{"formula": "Cr2TiO5", "sg": "Cc", "xc": "r2SCAN+U", "net magnetization [Bohr magnetons per atom]": 0.00}
{"formula": "NaOH", "sg": "Pna21", "xc": "GGA-PBE", "elastic shear modulus [GPa]": 12.3, "modulus of elasticity [GPa]": 31}
{"formula": "FeOF", "sg": "Pna21", "xc": "r2SCAN+rVV10", "formation energy from the elements [eV/atom]": -2.10}
{"formula": "As2 Cd1 Si2", "sg": "P1, #1", "xc": "HSE", "computed energy band gap [eV]": 1.51}
{"formula": "KLiS", "sg": "P4/nmm", "xc": "G0W0 from r2SCAN", "lowest direct QP gap from one-shot GW starting from r2SCAN [eV]": 5.20, "energy difference between the lowest direct and fundamental quasiparticle gaps (G₀W₀, r²SCAN starting point) [eV]": 0.03}
{"formula": "inverse perovskite Er3InN", "xc": "GGA-PBE", "atomic volume [Å3/atom]": 21.6, "lab value": "volume 21.25 Å³/atom (diffraction)"}
{"formula": "NbCo4Be2Si2 (niobium cobalt beryllium silicide)", "sg": "P4/mmm, #123", "xc": "r²SCAN", "net magnetization [Bohr magnetons per atom]": 0.00}
{"formula": "intermetallic Ti10Mo3Al7", "sg": "R-3m, #166", "xc": "GGA-PBE", "atomic volume [Å3/atom]": 16.1}
{"formula": "Ba2MnO4 (barium manganese oxide)", "sg": "I4/mmm, #139", "xc": "r2SCAN+rVV10", "formation energy from the elements [eV/atom]": -2.74}
{"formula": "Rb2PdCr9S16 (rubidium palladium chromium sulfide)", "sg": "P1, #1", "xc": "r²SCAN", "maximum local moment m_max [Bohr magnetons]": 2.76, "magnetic polarization J [T]": 0.31, "lowest energy among non-FM spin configurations, referenced to FM [meV per magnetic atom]": -6}
{"formula": "Na2Cu2TiS4", "sg": "Cm", "xc": "GGA-PBE", "net magnetization [Bohr magnetons per atom]": 0.00}
{"formula": "CsTaS3 (cesium tantalum sulfide)", "sg": "Pnma, #62", "xc": "r2SCAN+rVV10", "computed energy band gap [eV]": 1.39}
{"formula": "ThCr2Si2-type LaCo2P2", "xc": "r²SCAN", "remark": "the magnetic order is undecided", "maximum local moment m_max [Bohr magnetons]": 0.70, "magnetic polarization J [T]": 0.00, "unsigned degree of spin polarisation at E_F [%]": 0.0, "lowest energy among non-FM spin configurations, referenced to FM [meV per magnetic atom]": -1, "lab value": "ordered moment 0.4 μB (tetragonal, for Co), saturation moment per atom 0.156 μB (tetragonal, magnetic measurement)"}
{"formula": "LiB3", "sg": "P4/mbm", "xc": "GGA-PBE", "elastic shear modulus [GPa]": 84, "modulus of elasticity [GPa]": 201}
{"formula": "Ti2Be3Si (titanium beryllium silicide)", "sg": "P63/mmc, #194", "xc": "r²SCAN", "maximum local moment m_max [Bohr magnetons]": 0.67, "magnetic polarization J [T]": 0.30, "unsigned degree of spin polarisation at E_F [%]": 41, "lowest energy among non-FM spin configurations, referenced to FM [meV per magnetic atom]": 11}
{"formula": "Ra2CuAlS4", "sg": "Fddd", "xc": "HSE", "atomic volume [Å3/atom]": 26.0}